Calculated properties

Crystal & Symmetry & Theory & Result & measured \\
\hline
CaGeZn & P-6m2, hexagonal & r²SCAN & energy of formation -0.6 eV/atom & - \\
B4ScY & P6/mmm, hexagonal & r²SCAN & net moment 0.0 μB/atom & - \\
CCaO3 & P1, triclinic & r²SCAN & volume 12 Å³/atom & volume 12.37 Å³/atom (diffraction) \\
orthorhombic CaO3Zr & - & DD-r²SCANH with spin-orbit coupling & computed band gap 6.6 eV & - \\